FeCoNi (I4mm) / GGA-PBEsol / volume per atom 10.7 Å³ per atom
bcc Au / PET-OMat-S (machine-learned potential) / volume per atom 18.0 Å³ per atom; vs experimental value: Au (Fm-3m): volume = 16.96 Å³/atom (diffraction)
In$_{2}$AlP$_{2}$As (I$\bar{4}$m2) / GFN1-xTB (tight binding) / volume per atom 24.8 Å³ per atom
Li2AuGa (F-43m) / MACE-MPA-0 (machine-learned potential) / volume per atom 15.2 Å³ per atom; vs experimental value: volume = 14.81 Å³/atom (diffraction)
CaCu3Zn2 (Cmmm) / WC / volume per atom 15.4 Å³ per atom
pyrochlore TaAgO$_{3}$ / LDA / volume per atom 13.6 Å³ per atom; vs experimental value: TaAgO3 (R3c): volume = 12.10 Å³/atom (diffraction)
HfGe$_{2}$SiO$_{8}$ (Imm2), 4 GPa / PET-OMat-S (machine-learned potential) / volume per atom 9.9 Å³ per atom
CdCu$_{2}$O$_{3}$ (P3m1) / GGA-PBE / volume per atom 13.3 Å³ per atom
Ge$_{2}$InSbS$_{5}$ (R3m) / LDA / volume per atom 20.9 Å³ per atom
InAl$_{2}$As$_{3}$ (P3m1) / PBEsol+D3 / volume per atom 24.6 Å³ per atom
C15 ScIr$_{2}$ (Fd$\bar{3}$m), (110) biaxial strain, ε = +0.8% / GGA-PBE / volume per atom 17.1 Å³ per atom; vs experimental value: unstrained ScIr2 (Fd-3m): volume = 16.53 Å³/atom (diffraction)
Mo$_{6}$AgS$_{8}$ Chevrel phase / LDA / volume per atom 17.2 Å³ per atom
Sn3Ge3Si4 (Imm2) / MACE-MPA-0 (machine-learned potential) / volume per atom 25.2 Å³ per atom
RuIr (P-6m2) / MACE-MPA-0 (machine-learned potential) / volume per atom 14.1 Å³ per atom
α-quartz SiO$_{2}$ / MACE-MPA-0 (machine-learned potential) / volume per atom 13.4 Å³ per atom; vs experimental value: volume = 12.56 Å³/atom (298 K, diffraction)
CuAu-ordered In$_{0.5}$Ga$_{0.5}$P (P$\bar{4}$m2) / LDA / volume per atom 22.1 Å³ per atom